DFT results

U₃Fe₂Ge₇ in Cmmm
functional: r2SCAN
largest atomic moment: 2.50 μB
magnetisation: 0.24 T
size of the spin polarisation at Fermi level: 55 %
lab value: net moment 0.275 μB/atom (at 2 K, by magnetisation measurements, on a single crystal)

CsCuSe₄ (001) surface in P2₁2₁2₁
functional: r2SCAN+rVV10
surface energy: 0.2 J/m²

YBiTe₃ in R3m
functional: r2SCAN+rVV10
formation energy: -1.0 eV per atom

YCuSi₂ in Cmcm
functional: r2SCAN
formation energy: -0.6 eV per atom

BiInTe2 in R-3m, (0001) surface
functional: the study of adsorption in HSE06 (starting from r2SCAN+rVV10's structures)
remark: at this coverage
adsorption energy of H by HSE06: 0.89 eV

PrY₃Bi₈Ta₄O₂₈ in P2/m
functional: r2SCAN
remark: 4f moments left out
magnetic moment: 0.0 μB per atom

NbPdTe₂ in P2₁/c, scheme: MBD-FI, parts: layers
functional: HSE06+TS (on r2SCAN+rVV10's structures)
exfoliation energy in HSE06+TS: 31.8 meV/Å²

K₂Mn₂C₁₂O₁₂·2H₂O in P2₁/c
functional: r2SCAN
density: 2.44 g/cm³
energy above competing phases: 123 meV/atom
cohesive energy: 5.49 eV/atom

rock-salt gallium(III) nitride in Fm3̄m
functional: derived from r2SCAN, and from the RPA on the lowest face (on RPBE's orbitals, with r2SCAN's relaxation)
Griffith toughness by the RPA: 0.988 MPa √m

Han purple (BaCuSi₂O₆) in I4/mmm, (001) surface plane
functional: r2SCAN
ionization energy: 3.5 eV

Cu2As in P4/nmm, (111) surface
functional: r2SCAN
surface energy: 0.8 J/m²

Gd15Cu16SbO48 in Cm
functional: HSE06
formation energy: -1.9 eV per atom